At the PBE+D3(BJ) level, ZrReS4 (P-6m2) (-0.5% biaxial strain in the (0001) plane) shows a mean density of states in a window of roughly ±0.2 eV centred on E<sub>F</sub> of 0.602 states/eV per atom, an elastic strain energy of 0.850 meV atom⁻¹ and an average in-plane stress (σ<sub>xx</sub> + σ<sub>yy</sub>)/2 (tensile > 0) of -1.177 GPa.

At the RPBE level, PbSi<sub>4</sub>C<sub>5</sub> (P3m1) (remark: doubtful: the gap is so narrow that the bands may be crossed or inverted) shows a calculated lowest direct bandgap of 1.077 eV.

At the LDA level, ScTaO4 (Cmc21) (remark: doubtful: it includes the strain energy of another functional's geometry) shows a ΔE<sub>f</sub> of -3.44 eV atom⁻¹.

At the GFN1-xTB (tight binding) level, GeSi<sub>2</sub>N<sub>4</sub> (Pm) (+2% biaxial strain parallel to (001)) shows a harmonic mean of the directional hole effective masses of 2.033 m_0, an elastic strain energy of 8.741 meV atom⁻¹ and an average in-plane stress (σ<sub>xx</sub> + σ<sub>yy</sub>)/2 (tensile > 0) of 5.857 GPa.

At the GGA-PBE level, Ba<sub>2</sub>ZrTiTe<sub>6</sub> (P-3m1) (remark: doubtful: it includes the strain energy of another functional's geometry) shows a ΔE<sub>f</sub> of -1.11 eV atom⁻¹.

According to rev-vdW-DF2, WMoSe<sub>4</sub> (P-6m2) (+2.25% biaxial strain parallel to (0001)) (remark: without LO-TO splitting) has an ω<sub>max</sub>(Γ) of 334 1/cm.

At the PBE+U level, GdMn<sub>2</sub>F<sub>8</sub> (I-42m) shows a highest spin moment of any atom of 6.850 Bohr magnetons.

At the PBE+D3(BJ) level, TiAsCl (P3m1) ((0001) in-plane biaxial strain of +1%, no out-of-plane cell relaxation) shows an elastic strain energy of 1.257 meV atom⁻¹ and an average in-plane stress (σ<sub>xx</sub> + σ<sub>yy</sub>)/2 (tensile > 0) of 1.236 GPa.

At the GGA-PBEsol level, MnCoPt<sub>6</sub> (P4mm) (ε_[100] = +1.5%, uniaxial) shows a total magnetic moment per atom of 0.00 μB/atom.

According to r²SCAN, Rb<sub>2</sub>PtS<sub>2</sub> (Immm) has a calculated lowest direct bandgap of 2.049 eV.

According to GGA-PBEsol, LiNbS<sub>3</sub> (R-3c) (under 16 GPa) has a cell volume per atom of 16.4 Å3/atom.

At the GGA-PBEsol level, Sr<sub>2</sub>Pd<sub>5</sub>Cd<sub>5</sub> (P-6m2) (-1.2% biaxial strain parallel to (0001)) shows a mean density of states in a window of roughly ±0.4 eV centred on E<sub>F</sub> of 0.413 states/eV per atom, an elastic strain energy of 2.699 meV atom⁻¹ and an average in-plane stress (σ<sub>xx</sub> + σ<sub>yy</sub>)/2 (tensile > 0) of -1.845 GPa.

At the LDA level, Si<sub>4</sub>C<sub>3</sub>Ge (P-43m) (remark: without LO-TO splitting) shows an ω<sub>max</sub>(Γ) of 661 1/cm.

According to LDA, SnGe<sub>3</sub>Te<sub>4</sub> (Pm) has a calculated band gap of 0.24 eV.

At the PET-OMAD-S (machine-learned potential) level, PdSi (P6<sub>3</sub>/mmc) shows a G<sub>VRH</sub> of 39.55 GPa, a polycrystalline Young's modulus (Hill) of 109.5 GPa, a relative energy vs. the P213 polymorph of 17.00 meV atom⁻¹ and a Hill-averaged Poisson ratio of 0.385.

At the rev-vdW-DF2 level, BN (Fmm2) (-1.2% uniaxial strain along [100]) shows a lowest optical-branch frequency at the BZ center (negative for an imaginary mode) of 742.6 1/cm.

At the MACE-MPA-0 (machine-learned potential) level, Sr<sub>2</sub>CaTi<sub>3</sub>O<sub>9</sub> (Cmmm) (ε_[010] = +2%, uniaxial) shows a cell volume per atom of 12.2 Å3/atom.

At the MACE-MPA-0 (machine-learned potential) level, Ta<sub>10</sub>Ge<sub>3</sub>Si<sub>3</sub> (Fmm2) shows a cell volume per atom of 16.2 Å3/atom.

At the GGA-PBEsol level, wurtzite LiBr (P6<sub>3</sub>mc) shows an ε<sub>s</sub> of 4.8. In experiments on LiBr (NaCl structure, Fm-3m), the static permittivity is 13.28 (300 K).

At the PET-MAD-S 1.6 (machine-learned potential) level, In3Ga3P5As (P3m1) (+3% shear strain between [1-100] and [0001]) shows an elastic strain energy of 2.052 meV atom⁻¹ and a tangential stress of 0.927 GPa.

According to r²SCAN, Cu<sub>2</sub>Al<sub>2</sub>HfSnO<sub>8</sub> (Imm2) has a total magnetic moment per atom of 0.03 μB/atom.

At the PET-OMat-S (machine-learned potential) level, CoAg<sub>3</sub> (Pmm2) (ε_[100] = +3%, uniaxial) shows an elastic strain energy of 4.470 meV atom⁻¹ and an applied uniaxial stress (σ > 0 for tension) of 2.751 GPa.

At the revPBE level, B2 AlRu shows an elastic stiffness coefficient c<sub>44</sub> of 125.2 GPa, a Hill-averaged Poisson ratio of 0.272, a longitudinal sound velocity v<sub>l</sub> (polycrystalline) of 6.604 km/s, a polycrystalline transverse sound velocity of 3.695 km/s and a Θ<sub>D</sub> (elastic) of 511.2 K. Experimentally, AlRu (Pm-3m) has a Poisson's ratio of 0.28 (polycrystal, experimental column of Table 8).

According to AM05, GaPt7 (Fm-3m) has a mean density of states in a window of roughly ±0.2 eV centred on E<sub>F</sub> of 1.122 states/eV per atom.